{"compound": "Al3MgBa", "space_group": "I-4m2", "system": "uniaxially strained by +2% along [100]", "method": "SevenNet-l3i5 (machine-learned potential)", "volume per atom [Å³/atom]": 25.4}
{"compound": "InBaGeH", "space_group": "P3m1", "method": "DFT-r2SCAN", "mh* (harmonic average over directions) [m_e]": 0.118}
{"compound": "ZrS2", "space_group": "Fd-3m", "method": "DFT-PBEsol", "volume per atom [Å³/atom]": 22.7}
{"compound": "Zn2HfO4", "space_group": "Imma", "method": "DFT-r2SCAN", "mh* (harmonic average over directions) [m_e]": 1.462}
{"compound": "Sr3CaF8", "space_group": "Pm-3m", "method": "DFT-r2SCAN", "directionally averaged lattice thermal conductivity κL at room temperature [W/(m K)]": 5.433, "isotropic average of the lattice thermal conductivity tensor at room temperature in the absence of isotopic disorder [W/(m K)]": 5.441}
{"compound": "Ga6PSb5", "space_group": "Pmm2", "method": "r²SCAN+D4+SOC", "remark": "doubtful: it includes the strain energy of another functional's geometry", "ΔHf [eV per atom]": -0.23}
{"compound": "In2Cu6N", "space_group": "Fm-3m", "method": "DFT (LDA)", "ΔHf [eV per atom]": 0.15}
{"compound": "CrB-type NiHf", "method": "DFT-r2SCAN", "density of states within about 0.2 eV of the Fermi energy [states/eV per atom]": 0.581, "average Fermi velocity [10⁵ m/s]": 3.569, "orientationally averaged unscreened plasma frequency [eV]": 3.877, "ρ × λ (directional average) [10⁻¹⁶ Ω m²]": 14.62}
{"compound": "face-centered cubic Ir", "system": "uniaxially strained by +1.6% along [110]", "method": "DFT (LDA)", "density of states within about 0.2 eV of the Fermi energy [states/eV per atom]": 0.936, "average Fermi velocity [10⁵ m/s]": 7.749, "orientationally averaged unscreened plasma frequency [eV]": 10.57, "ρ × λ (directional average) [10⁻¹⁶ Ω m²]": 3.704, "energy relative to the unstrained structure [meV per atom]": 6.412, "uniaxial stress (tension positive) [GPa]": 9.234, "measured": "Ir (Fm-3m): product of resistivity and mean free path 3.8 10⁻¹⁶ Ω m² (film, 295 K, by Fuchs' model, Fuchs-Sondheimer fit of resistivity against thickness)"}
{"compound": "Au2Pd3Mg", "space_group": "P-3m1", "method": "PET-OMat-S (machine-learned potential)", "lowest optical phonon frequency at Γ (imaginary shown as negative) [cm-1]": 69.35}
{"compound": "AgScMg2", "space_group": "P4/mmm", "method": "SCAN", "density of states within about 0.4 eV of the Fermi energy [states/eV per atom]": 0.644}
{"compound": "ordered Sr0.5Ca0.5NbNO2", "space_group": "I4mm", "method": "DFT-r2SCAN", "ΔHf [eV per atom]": -2.51}